Calculated properties

Te-I, [1$\bar{1}$00] axis strained uniaxially by +0.75%; PET-OMAD-S (machine-learned potential); volume per atom: 32.0 Å3/atom; vs experiment: unstrained Te (P3221): volume 33.77 Å³/atom (diffraction)
InBNAs (P3m1); rev-vdW-DF2; volume per atom: 14.9 Å3/atom
4H-SiC (P63mc), +3% biaxial strain in the (0001) plane; GFN1-xTB (tight binding); volume per atom: 11.9 Å3/atom; vs experiment: unstrained SiC (R3m): volume 10.36 Å³/atom (diffraction)
Dy1 Fe1 Sn1 (No. 62); PBE; volume per atom: 21.3 Å3/atom
Al1 In2 N3 (No. 44), [001] axis strained uniaxially by -3.6%; SevenNet-l3i5+D3(BJ) (machine-learned potential); volume per atom: 13.7 Å3/atom
As2 Ga1 In1 (No. 156); PBE; volume per atom: 26.7 Å3/atom
O9 Te1 W2 (No. 123); PET-OMat-S (machine-learned potential); volume per atom: 14.2 Å3/atom
PbGeSi4N8 (Pm); PBEsol; volume per atom: 11.8 Å3/atom
F3 Mg1 N3 Pt3 (No. 6), biaxial ε$_∥$ = -1%, (001) plane; PET-MAD-S 1.6 (machine-learned potential); volume per atom: 13.3 Å3/atom
Al1 Bi1 O6 Sr2 (No. 123); MACE-MPA-0 (machine-learned potential); volume per atom: 13.5 Å3/atom
In1 Sb1 (No. 59), biaxial ε$_∥$ = +1%, (100) plane; MACE-MPA-0 (machine-learned potential); volume per atom: 28.6 Å3/atom; vs experiment: unstrained In1 Sb1 (F-43m): volume 34.12 Å³/atom (diffraction)
Cr2 Er2 Ga5 V2 (No. 72); PBE; volume per atom: 16.5 Å3/atom